Computed values

At the hybrid DFT (HSE06) level, TbBiO₃ (space group R3̄) shows a density of 8.77 g/cm³.
According to DFT (r2SCAN), the Nb₂Cr₂C₃ (2 0 1) surface (space group C2/m) has a surface energy of 2.0 J/m2.
At the r2SCAN+rVV10 level, the NaSnN (0001) surface (space group P6₃mc) (remark: may be polar) shows a surface energy of 1.1 J/m2.
At the r2SCAN+rVV10 level, AuAlSiTe4 (space group I-4) (temperature: 300) shows a lattice thermal conductivity in its best direction at 300 K by the Boltzmann equation in r2SCAN of 1.50 W/(m K), a mean lattice thermal conductivity with one isotope of each element at 300 K by the Boltzmann equation in r2SCAN of 1.45 W/(m K), a share of the heat-carrying phonons' scattering that is by four-phonon collisions at 300 K by the Boltzmann equation in r2SCAN of 13.5 %, a free path beyond which half of the heat is carried at 300 K by the Boltzmann equation in r2SCAN of 76.9 nm, a lattice thermal conductivity along a at 300 K by the Boltzmann equation in r2SCAN of 1.50 W/(m K) and a lattice thermal conductivity along b at 300 K by the Boltzmann equation in r2SCAN of 1.50 W/(m K).
In the lab, BAs (F-43m) shows a smallest direct gap of 4.12 eV (zinc blende, 300 K, spectroscopic ellipsometry). According to DFT (r2SCAN), cubic BAs has a calculated least direct gap of 3.44 eV.
At the DFT (r2SCAN) level, AgScSe2 (space group R-3m) shows a volume of 22 Å³/atom.
Measurements on BaTeF6 (Fdd2) find a volume of 16.11 Å³/atom (diffraction). At the DFT (r2SCAN) level, BaTeF₆ (space group P2₁/m) shows a volume of 16 Å³/atom.
According to DFT (r2SCAN), the CaPb₅ (101̄1) surface (space group P3̄m1) has a work function of 3.7 eV.